DFT results

crystal, symmetry, system, method, remark, result, experiment
rhombohedral Sr2Pt3Sn, R-3m, "neutral V_Sr center, 24-atom cell", MS0, -, N(E) within ~0.4 eV of EF 0.440 states/eV per atom, -
cubic Pd3Bi2S2, I213, "neutral S_Pd center, 28-atom cell", PBEsol, -, N(E) within ~0.4 eV of EF 0.322 states/eV per atom, -
tetragonal manganese mononitride, -, -, BEEF-vdW, -, N(E) within ~0.4 eV of EF 0.410 states/eV per atom; max. atomic spin moment ms 3.268 μ_B, "MnN (theta-MnN, tetragonally distorted NaCl type, I4/mmm): ordered moment = 3.3 μB (for Mn, 300 K, neutron powder diffraction)"
alpha′-Ag3In, Pm-3m, "Si_In center, 1 in 8", LDA, doubtful, N(E) within ~0.4 eV of EF 0.331 states/eV per atom, -
hexagonal SrCo3B2, P6/mmm, -, r2SCAN, -, N(E) within ~0.4 eV of EF 0.395 states/eV per atom, -
cubic UNi4Sn, F-43m, "Zn_Sn center, 1 in 4", r2SCAN, -, N(E) within ~0.4 eV of EF 0.964 states/eV per atom; spin polarisation near the Fermi level 51.15 %; net spin magnetic moment per cell 1.009 μ_B; max. atomic spin moment ms 1.558 μ_B, -
rhombohedral Nb2W3Mo2, R-3m, "neutral Mo_Nb center, 28-atom cell", r²SCAN+SOC, -, N(E) within ~0.4 eV of EF 0.427 states/eV per atom, -
triclinic Au3Cu7, P-1, "neutral V_Cu center (site 4 of 4), 30-atom cell", r²SCAN+SOC, -, N(E) within ~0.4 eV of EF 0.278 states/eV per atom, -
orthorhombic Mo5RuPtAl, Pmm2, "neutral H_i center, 32-atom cell", PBEsol, -, N(E) within ~0.4 eV of EF 0.609 states/eV per atom, -
tetragonal TiZn, P4/mmm, -, vdW-DF3-opt1, -, N(E) within ~0.4 eV of EF 1.026 states/eV per atom, -
tetragonal TiCu2Al, P4mm, "neutral V_Al center (site 1 of 3), 48-atom cell", PBEsol, -, N(E) within ~0.4 eV of EF 0.486 states/eV per atom, -
monoclinic Pt5Pd7, Cm, "Ag_Pd center (site 4 of 7), 1 in 21", PBEsol, -, N(E) within ~0.4 eV of EF 1.563 states/eV per atom, -
ZrPd5As, P4/mmm, "neutral Zr vacancy, 28-atom cell", r²SCAN+D3(BJ), -, N(E) within ~0.4 eV of EF 0.290 states/eV per atom, -
monoclinic La3Ru2Zn9, C2/m, "neutral O_i center, 28-atom cell", HSE06, -, N(E) within ~0.4 eV of EF 0.460 states/eV per atom, -
hexagonal Ba5InAl5, P-6m2, "Sn_Al center (4-fold site), 1 in 15", r2SCAN, -, N(E) within ~0.4 eV of EF 0.597 states/eV per atom, -
hexagonal ZrTa2NbN4, P-6m2, -, AM05, -, N(E) within ~0.4 eV of EF 0.251 states/eV per atom, -
tetragonal Ti3MoRh2, P4/mmm, "Zr_Ti center (8-fold site), 1 in 12", PBEsol, -, N(E) within ~0.4 eV of EF 0.759 states/eV per atom, -
orthorhombic Ni6GaAl5, Cmmm, "neutral Ga_Ni center (next to 6 Al and 2 Ga), 36-atom cell", LDA, -, N(E) within ~0.4 eV of EF 0.384 states/eV per atom, -
Mo2Rh5Co, Amm2, "neutral O interstitial, 32-atom cell", optPBE-vdW, -, N(E) within ~0.4 eV of EF 0.862 states/eV per atom; spin polarisation near the Fermi level 0.39 %; net spin magnetic moment per cell 2.845 μ_B; max. atomic spin moment ms 0.749 μ_B, -
cubic TaCoNiAl, F-43m, -, rMS-RPBEl, -, N(E) within ~0.4 eV of EF 0.866 states/eV per atom, -
trigonal Sr3NiAl3Ge2, P31m, "neutral V_Al center, 27-atom cell", PBEsol, -, N(E) within ~0.4 eV of EF 0.499 states/eV per atom, -
monoclinic CoCu2Al4, C2/m, "Ag_Cu center, 1 in 10", BEEF-vdW, -, N(E) within ~0.4 eV of EF 0.539 states/eV per atom, -
cubic NbRu2Al, Fm-3m, "Si_Al center, 1 in 8", r²SCAN-L, -, N(E) within ~0.4 eV of EF 0.315 states/eV per atom, -
trigonal Sc3MnAl3Si2, P31m, "Sb_Si center, 1 in 6", PBEsol, not the ground state, N(E) within ~0.4 eV of EF 0.539 states/eV per atom; spin polarisation near the Fermi level -43.41 %; max. atomic spin moment ms 1.444 μ_B, -
tetragonal Ti2Rh, I4/mmm, "Ga_Rh center, 1 in 9", vdW-DF-cx, -, N(E) within ~0.4 eV of EF 0.673 states/eV per atom, -
cubic ZrCuGa, F-43m, "Sc_Zr center, 1 in 8", HSE06, -, N(E) within ~0.4 eV of EF 0.388 states/eV per atom, -
triclinic W2Ru3Ni, P1, -, vdW-DF2, -, N(E) within ~0.4 eV of EF 1.084 states/eV per atom, -
TiMo2RuN4, P-3m1, "F substituting for N (next to 3 Mo and 3 Ru), 1 in 16", rev-vdW-DF2, -, N(E) within ~0.4 eV of EF 0.540 states/eV per atom, -
hexagonal ZrWMo2S8, P-6m2, "As_S center (site 1 of 4), 1 in 24", r²SCAN+SOC, "doubtful: the cells may differ in a second way, such as a distortion that only some of them made, so their differences needn't come from the stated change", N(E) within ~0.4 eV of EF 0.184 states/eV per atom, -
hexagonal Zr5AlC2, P-6m2, -, HSE06, -, N(E) within ~0.4 eV of EF 0.326 states/eV per atom, -
monoclinic Hf5Te8, C2/m, "neutral V_Hf center (site 3 of 3), 26-atom cell", HSE06, -, N(E) within ~0.4 eV of EF 0.265 states/eV per atom, -
orthorhombic BaMgAl2Si, Imm2, "neutral Mg_Al center (4-fold site), 25-atom cell", HSE06, -, N(E) within ~0.4 eV of EF 0.229 states/eV per atom, -